Computed values

At the PBEsol level, rhombohedral CsAu2RhCl6 [No. 148] (at 6 GPa) shows a volume of 22.6 Å³/atom. At the r2SCAN level, chalcopyrite MgSiN2 (at 20 GPa) shows a volume of 9.6 Å³/atom. At the r²SCAN+rVV10 level, TiCoIrSn [I-4m2] shows a volume of 14.6 Å³/atom. According to PBEsol, monoclinic Ca4SeSF4 [No. 12] has a volume of 17.5 Å³/atom. At the r2SCAN level, orthorhombic LuCoC2 [No. 38] shows a volume of 11.3 Å³/atom. According to rVV10, gamma-InSe [R3m] has a volume of 30.6 Å³/atom. At the LDA level, triclinic Cd4Al3GaAs4O4 [No. 1] shows a volume of 18.3 Å³/atom. At the r2SCAN level, Zn2Hf2BiSb [Imma] shows a volume of 21.6 Å³/atom. According to r²SCAN+D3(BJ), tetragonal InAlP2 [No. 115] has a volume of 22.7 Å³/atom. According to EAM (force field), orthorhombic Ag4Ni [No. 69] has a volume of 16.1 Å³/atom. According to r2SCAN, rhombohedral MgHgS2 [No. 166] (+1% biaxial strain in the (0001) plane) has a volume of 24.5 Å³/atom. According to PBEsol, monoclinic CdHg2BeS4 [No. 8] has a volume of 21.9 Å³/atom. According to SevenNet-l3i5 (machine-learned potential), orthorhombic Y2GeO5 [No. 36] has a volume of 14.0 Å³/atom. In the lab, Y2GeO5 (C2/c) shows a volume of 14.09 Å³/atom (300 K, diffraction). According to HSE06, Mn2CoGa [F-43m] (remark: doubtful: the run may have ended in a false, metastable or unconverged electronic or spin state) has a volume of 14.9 Å³/atom. According to SevenNet-0 (machine-learned potential), tetragonal CeScSi [No. 139] (-1% biaxial strain in the (001) plane) has a volume of 23.5 Å³/atom. Experimentally, unstrained CeScSi (I4/mmm) has a volume of 24.26 Å³/atom (diffraction). At the HSE06 level, tetragonal BaPdInZn2 [No. 107] shows a volume of 24.1 Å³/atom. At the PBEsol level, rhombohedral AlRhF6 [No. 148] shows a volume of 11.2 Å³/atom. At the LDA level, rhombohedral GaAlNAs [No. 160] shows a volume of 15.8 Å³/atom. According to PET-OMat-S (machine-learned potential), tetragonal TiNbMoSi5 [No. 123] (remark: doubtful: it relaxed to a cell whose proportions differ from the given one's by over 8%) has a volume of 14.7 Å³/atom. According to PBEsol, orthorhombic V6Mo3AlZn2 [No. 71] has a volume of 13.7 Å³/atom. At the MACE-MPA-0 (machine-learned potential) level, orthorhombic Ca3GeO [No. 74] shows a volume of 21.7 Å³/atom. In experiments on Ca3GeO (Pm-3m), the volume is 21.14 Å³/atom (diffraction). According to optB86b-vdW, hexagonal Y3LiNiCuAl3 [No. 174] has a volume of 19.2 Å³/atom. According to vdW-DF3-opt1, tetragonal Ca3ZnN2O [No. 123] has a volume of 15.0 Å³/atom. At the HISS+SOC level, tetragonal Hf2PdNi3Al2 [No. 115] shows a volume of 14.4 Å³/atom. According to SevenNet-0 (machine-learned potential), hexagonal Ba2AgAuAs2 [No. 187] has a volume of 28.5 Å³/atom. At the LDA level, tetragonal Zr2Al [No. 139] shows a volume of 19.6 Å³/atom. At the r²SCAN+rVV10 level, TiNbRuAl5 [P4/mmm] shows a volume of 15.2 Å³/atom. According to PBEsol, tetragonal Rb3O4F [No. 139] has a volume of 19.8 Å³/atom. According to vdW-DF-cx, monoclinic Li2Ga2SeTe3 [No. 5] has a volume of 28.7 Å³/atom. At the PBEsol level, NaBaHgSb [F-43m] shows a volume of 31.0 Å³/atom. According to optPBE-vdW, hexagonal NiCN2 [No. 187] has a volume of 10.0 Å³/atom. In experiments on NiCN2 (P63/mmc), the volume is 9.98 Å³/atom (293 K, diffraction). At the r2SCAN level, tetragonal CsAcF4 [No. 123] shows a volume of 21.1 Å³/atom.